{"formula": "SnZr2S2Se4", "sg": "C2, No. 5", "xc": "r2SCAN+D3(BJ)", "remark": "without LO-TO splitting", "highest phonon wavenumber at q = 0 (without LO–TO splitting) [1/cm]": 302}
{"formula": "ordered GeS0.5Te0.5", "sg": "I-42d, No. 122", "xc": "PET-OMAD-S (machine-learned potential)", "remark": "without LO-TO splitting", "highest phonon wavenumber at q = 0 (without LO–TO splitting) [1/cm]": 197}
{"formula": "MgYAu2Cd2", "sg": "P-3m1, No. 164", "case": "+1.5% biaxial strain in the (0001) plane", "xc": "PBEsol", "remark": "without LO-TO splitting", "highest phonon wavenumber at q = 0 (without LO–TO splitting) [1/cm]": 246}
{"formula": "RbCsPtF6", "sg": "P312", "xc": "HSE06", "remark": "without LO-TO splitting", "highest phonon wavenumber at q = 0 (without LO–TO splitting) [1/cm]": 592}
{"formula": "InBiO4", "sg": "C2/c, No. 15", "xc": "PET-OMat-S (machine-learned potential)", "remark": "without LO-TO splitting", "highest phonon wavenumber at q = 0 (without LO–TO splitting) [1/cm]": 590}
{"formula": "CsRb2I3", "sg": "P-3m1, No. 164", "xc": "HSE06", "remark": "without LO-TO splitting", "highest phonon wavenumber at q = 0 (without LO–TO splitting) [1/cm]": 85}
{"formula": "Ta8Al", "sg": "I4/mmm, No. 139", "case": "+1% biaxial strain in the (001) plane", "xc": "EAM (force field)", "remark": "without LO-TO splitting", "highest phonon wavenumber at q = 0 (without LO–TO splitting) [1/cm]": 243}
{"formula": "hexagonal diamond silicon", "sg": "P63/mmc, No. 194", "case": "+2% biaxial strain in the (11-20) plane", "xc": "LDA", "remark": "without LO-TO splitting", "highest phonon wavenumber at q = 0 (without LO–TO splitting) [1/cm]": 496, "experiment": "unstrained Si (4-layer polytype, P63/mmc): highest zone-centre phonon = 516 cm⁻¹ (powder, Raman at room temperature)"}
{"formula": "Sr2CuZnO4", "sg": "P4/mmm", "xc": "PBEsol", "remark": "without LO-TO splitting", "highest phonon wavenumber at q = 0 (without LO–TO splitting) [1/cm]": 749}
{"formula": "barium hexafluorosilicate (BaSiF6)", "sg": "Fm-3m, No. 225", "xc": "r2SCAN+D3(BJ)", "remark": "without LO-TO splitting", "highest phonon wavenumber at q = 0 (without LO–TO splitting) [1/cm]": 711}
{"formula": "GaB2P3", "sg": "P3m1, No. 156", "case": "-0.8% biaxial strain in the (0001) plane", "xc": "r2SCAN", "remark": "without LO-TO splitting", "highest phonon wavenumber at q = 0 (without LO–TO splitting) [1/cm]": 769}
{"formula": "ordered Ga0.25Al0.75Sb0.25As0.75", "sg": "R3m, No. 160", "case": "-3.6% uniaxial strain along [1-100], other dimensions held", "xc": "PET-OMAD-S (machine-learned potential)", "remark": "without LO-TO splitting", "highest phonon wavenumber at q = 0 (without LO–TO splitting) [1/cm]": 371}
{"formula": "AgLa2Y", "sg": "I-4m2", "xc": "HISS", "remark": "without LO-TO splitting", "highest phonon wavenumber at q = 0 (without LO–TO splitting) [1/cm]": 126}
{"formula": "rhombohedral BiFeO3", "sg": "R3c", "case": "-1% uniaxial strain along [0001]", "xc": "MACE-MPA-0 (machine-learned potential)", "remark": "without LO-TO splitting", "highest phonon wavenumber at q = 0 (without LO–TO splitting) [1/cm]": 549, "experiment": "unstrained BiFeO3 (rhombohedral R3c): highest zone-centre phonon = 525 cm⁻¹ (bulk sample, E mode, Raman spectroscopy)"}
{"formula": "Sb4AlNAs4", "sg": "I-4, No. 82", "case": "-0.5% uniaxial strain along [110]", "xc": "PET-OMAD-S (machine-learned potential)", "remark": "doubtful: the cells may differ in a second way, such as a distortion that only some of them made, so their differences needn't come from the stated change; without LO-TO splitting", "highest phonon wavenumber at q = 0 (without LO–TO splitting) [1/cm]": 379}
{"formula": "2H-YCuO2", "sg": "P63/mmc, No. 194", "case": "+0.8% uniaxial strain along [0001]", "xc": "r2SCAN+D3(BJ)-ATM", "remark": "without LO-TO splitting", "highest phonon wavenumber at q = 0 (without LO–TO splitting) [1/cm]": 728}
{"formula": "Al7P2As3Sb2", "sg": "R3m", "case": "+3% biaxial strain in the (10-10) plane, other dimensions held", "xc": "PET-MAD-S 1.6 (machine-learned potential)", "remark": "without LO-TO splitting", "highest phonon wavenumber at q = 0 (without LO–TO splitting) [1/cm]": 405}
{"formula": "Ag2HgGeSSe3", "sg": "Cm", "case": "-0.5% biaxial strain in the (001) plane", "xc": "r2SCAN", "remark": "without LO-TO splitting", "highest phonon wavenumber at q = 0 (without LO–TO splitting) [1/cm]": 355}
{"formula": "MgPd3Pt2", "sg": "P-3m1, No. 164", "case": "on the lattice of MgPd3Ag2", "xc": "r2SCAN", "remark": "without LO-TO splitting", "highest phonon wavenumber at q = 0 (without LO–TO splitting) [1/cm]": 243}
{"formula": "AgIn3Sb2Te2", "sg": "P-4m2, No. 115", "xc": "SevenNet-0 (machine-learned potential)", "remark": "without LO-TO splitting", "highest phonon wavenumber at q = 0 (without LO–TO splitting) [1/cm]": 162}
{"formula": "KNa2P", "sg": "Fm-3m", "xc": "PBEsol+D3(BJ)", "remark": "without LO-TO splitting", "highest phonon wavenumber at q = 0 (without LO–TO splitting) [1/cm]": 192}
{"formula": "Cu2In", "sg": "C2/c, No. 15", "case": "+1.2% biaxial strain in the (010) plane", "xc": "r2SCAN", "remark": "without LO-TO splitting", "highest phonon wavenumber at q = 0 (without LO–TO splitting) [1/cm]": 200}
{"formula": "SrHg2In2", "sg": "I4/mmm", "xc": "MACE-MPA-0 (machine-learned potential)", "remark": "without LO-TO splitting", "highest phonon wavenumber at q = 0 (without LO–TO splitting) [1/cm]": 113}
{"formula": "Cu2Sn2AsBiSb2", "sg": "C2, No. 5", "xc": "r2SCAN", "remark": "without LO-TO splitting", "highest phonon wavenumber at q = 0 (without LO–TO splitting) [1/cm]": 252}
{"formula": "ordered CaIn1.5Ga0.5Te4", "sg": "Pm, No. 6", "case": "+3.6% biaxial strain in the (010) plane", "xc": "HSE06", "remark": "without LO-TO splitting", "highest phonon wavenumber at q = 0 (without LO–TO splitting) [1/cm]": 209}
{"formula": "CdBe7S5Se3", "sg": "P3m1, No. 156", "xc": "PET-OMat-S+D3(BJ) (machine-learned potential)", "remark": "without LO-TO splitting", "highest phonon wavenumber at q = 0 (without LO–TO splitting) [1/cm]": 654}
{"formula": "BaNa2Mg", "sg": "Fm-3m", "xc": "vdW-DF3-opt2", "remark": "without LO-TO splitting", "highest phonon wavenumber at q = 0 (without LO–TO splitting) [1/cm]": 135}
{"formula": "ordered Zr0.5Ti0.5NbN2", "sg": "Pmmm, No. 47", "xc": "SevenNet-l3i5 (machine-learned potential)", "remark": "without LO-TO splitting", "highest phonon wavenumber at q = 0 (without LO–TO splitting) [1/cm]": 550}
{"formula": "TaTiW2", "sg": "Fm-3m, No. 225", "xc": "SevenNet-0 (machine-learned potential)", "remark": "without LO-TO splitting", "highest phonon wavenumber at q = 0 (without LO–TO splitting) [1/cm]": 185}
{"formula": "MgCdGe2As4", "sg": "I-4", "case": "+2% uniaxial strain along [100], other dimensions held", "xc": "r2SCAN", "remark": "without LO-TO splitting", "highest phonon wavenumber at q = 0 (without LO–TO splitting) [1/cm]": 285}
{"formula": "Zn2Cu", "sg": "P4/nmm", "case": "-1.2% biaxial strain in the (001) plane", "xc": "r2SCAN", "remark": "without LO-TO splitting", "highest phonon wavenumber at q = 0 (without LO–TO splitting) [1/cm]": 223}
{"formula": "NbRh3", "sg": "Pm-3m, No. 221", "case": "+1.5% biaxial strain in the (110) plane", "xc": "HSE06", "remark": "without LO-TO splitting", "highest phonon wavenumber at q = 0 (without LO–TO splitting) [1/cm]": 238}